DFT results

At the DFT-r2SCAN level, rhombohedral NiAg (space group R-3m) shows a magnetic moment of 0.22 μB/atom.
At the PBE0 level, tetragonal In2GaPSb2 (space group I-4m2) shows a calculated bandgap energy of 1.01 eV.
At the HSE06@PBE level, tetragonal Sr2HfZrO6 (space group P4/mmm) shows a calculated smallest valence-to-conduction band gap at the same k-point of 5.455 eV.
In the lab, MgO (Fm-3m) shows a band gap of 7.67 eV (rocksalt, direct). According to DFT-r2SCAN, magnesium oxide has a calculated bandgap energy of 5.62 eV.
According to DFT-PBEsol, a nanosheet of InGaSSe (ε_biax = -0.5% in plane) has an effective mass of electrons of 0.20 mₑ.
According to HSE06@PBE, monoclinic Ba2PbSnO6 (space group C2/m) has a calculated smallest valence-to-conduction band gap at the same k-point of 1.002 eV.
In experiments on TiO2 (P42/mnm), the volume is 10.41 Å³/atom (diffraction). According to PBEsol+U, tetragonal titanium dioxide (space group P42/nmc) has an average volume per atom of 9.7 Å^3/atom.
According to DFT-PBEsol, orthorhombic Ti2CdPb (space group Pmmm) has an average volume per atom of 18.9 Å^3/atom.
According to HSE06@PBE, orthorhombic Pb3SO6 (space group Cmcm) has a calculated smallest valence-to-conduction band gap at the same k-point of 3.916 eV.
At the DFT-PBEsol level, cubic InTiF4 (space group P-43m) shows a maximum atom-resolved spin moment of 0.641 μB.
In experiments on unstrained CoSn2 (I4/mcm), the volume is 18.42 Å³/atom (diffraction). At the PET-OMat-S (machine-learned potential) level, CoSn2 (space group I4/mcm) (+1.5% biaxial strain in the (001) plane) shows an average volume per atom of 19.0 Å^3/atom.
According to MACE-MPA-0 (machine-learned potential), tetragonal CaPd2Ge2 (space group I4/mmm) has a formation enthalpy of -0.72 eV/atom.
At the DFT-PBE level, trigonal ZnZrCSe (space group P3m1) shows a formation enthalpy of 0.01 eV/atom.
According to PET-MAD-S 1.6 (machine-learned potential), trigonal CdZnTe2 (space group P3m1) ((0001) plane strained biaxially by +1%) has a lowest zone-center optical phonon frequency (negative if imaginary) of 35.96 1/cm.
According to DFT-PBE, beta-titanium tribromide has a magnetic moment of 0.06 μB/atom.
At the DFT-r2SCAN level, SnWS3Se (space group P3m1) (-1% biaxial strain in the (0001) plane) (remark: doubtful: the gap is so narrow that the bands may be crossed or inverted) shows a calculated bandgap energy of 0.07 eV.
At the WC level, AgBiTa4O12 (space group P-1) shows an effective mass of electrons of 3.74 mₑ.
According to DFT-PBE, tetragonal BST50 (space group I4mm) ((001) plane strained biaxially by +1.2%) (remark: doubtful) has a harmonic mean of the directional hole effective masses of 1.213 mₑ.
Experimentally, unstrained LaCo5 (P6/mmm) has a volume of 14.96 Å³/atom (diffraction). According to SevenNet-l3i5 (machine-learned potential), CaCu5-type LaCo5 ((0001) plane strained biaxially by +2%) has an average volume per atom of 14.9 Å^3/atom.
At the DFT (LDA) level, orthorhombic NiCu (space group Pmmn) (remark: doubtful) shows an electronic DOS in a window of about ±0.4 eV centered on the Fermi energy of 0.989 states/eV per atom and a spin polarisation of the electronic states near the Fermi level of -16.03 %.
At the DFT-PBE level, 4H-zinc sulfide (starting from the P63mc structure) shows an E − E(Cm) of 0.59 meV/atom.
At the DFT-PBE level, chalcopyrite copper indium diselenide (space group I-42d) (uniaxially strained by +3% along [110]) shows an average lateral strain of -0.936 %.
According to PBE+D3(BJ), trigonal TaWMo2Se8 (space group P3m1) ((0001) plane strained biaxially by -1%) has an average volume per atom of 19.8 Å^3/atom.
At the DFT-PBE level, GaNbC2 (space group P63mc) shows a Debye temperature from elastic constants of 446.4 K.